DFT results

## GaGeSb [R3̄m]
r2SCAN results
a-axis lattice constant: 4.222 angstrom
cell length c: 31.40 angstrom
crystal density: 5.428 g/cm³
average nearest-neighbour interatomic distance: 2.541 angstrom
minimum atomic pair distance r_min: 2.449 angstrom

## LaCrS₃ [Pnma]
r2SCAN results
maximum spin magnetic moment on a single atom: 2.892 μ_B

## Mn2AlB2 MAB phase [Cmmm]
PBEsol results
a-axis lattice constant: 2.876 angstrom
b-axis length: 11.02 angstrom
cell length c: 2.804 angstrom
crystal density: 5.923 g/cm³
average nearest-neighbour interatomic distance: 1.996 angstrom
average nearest-neighbor distance around Al (CN = 2): 2.266 angstrom
measured: a = 2.92, b = 11.061, c = 2.896 Å (powder XRD, on the paper's own axes)

## HfZr2 [P6/mmm], (10-10) surface, 12.9 Å film
r2SCAN results
specific surface energy: 2.1 J/m2

## TaIr₈Al₂₇ [R3m], far configuration
TM results
density of states within about 0.4 eV of the Fermi energy: 0.205 states/eV per atom

## FrTlCl₃ [Fm3̄m], (110)-oriented surface, t_film = 11.7 Å
r2SCAN results
ionisation energy: 6.2 eV

## FePd₃Au [C2/c]
HSE06 results
magnetization M: 0.8 Bohr magnetons per atom

## MoReS₄ [Pm], sheet, 2-layer slab
rVV10 results
electron affinity χ: 4.6 eV